Simulation summary

According to DFT (PBE), BeSe2Zn [#156] ([1-100], [0001] shear strain component = +4.5%) has an energy relative to the unstrained cell of 3.920 meV/atom and a shear stress of 1.363 GPa. At the DFT (PBE) level, Ni3Ta [#225] shows a theoretical band gap of 0.0 eV. At the PBE+D3(BJ) level, ordered Mg0.25Zn0.75Sn0.5Si0.5N2 [#5] (+2.4% strain applied along the [100] axis) shows a theoretical band gap of 1.5 eV. At the DFT (PBEsol) level, ordered In0.5Ga0.5Sb [#156] (-2% biaxial strain parallel to (0001)) shows a lattice constant a of 4.355 Å, a lattice constant c of 7.411 Å, a density of 5.840 g/cm³, a mean distance to the nearest neighbour of 2.673 Å, a shortest distance from In to its first shell of neighbours of 2.743 Å and a longest distance from In to its first shell of neighbours of 2.804 Å. At the r2SCAN meta-GGA level, CSi13 [#146] shows a mean electron mass of 0.27 m_e. According to DFT (PBEsol), AsFe [#225] (remark: not the ground state) has a theoretical band gap of 0.0 eV. Measurements on AsFe (Pnma) find a band gap of 0 eV (metallic, no gap). According to DFT (PBE), wurtzite GaSb [P63mc] has a lowest optical phonon at the zone centre (negative if imaginary) of 38.64 cm⁻¹. At the DFT (PBEsol) level, Cd3S2Se [C2/m] (-3.6% biaxial strain in the (001) plane) shows a theoretical band gap of 0.0 eV. According to MACE-MPA-0 (machine-learned potential), ordered W0.5Mo0.5Al5 [#149] has an elastic constant C44 of 76.74 GPa. At the DFT (PBE) level, ordered Ta0.5Nb0.5N [#187] (+1.5% biaxial strain parallel to (0001)) shows a volume of 11 Å³/atom. At the DFT (PBE) level, BiLaO6Sc2 [#121] shows a theoretical band gap of 2.2 eV. At the rev-vdW-DF2 level, BiSb2ScTe6 [#160] shows a volume of 32 Å³/atom.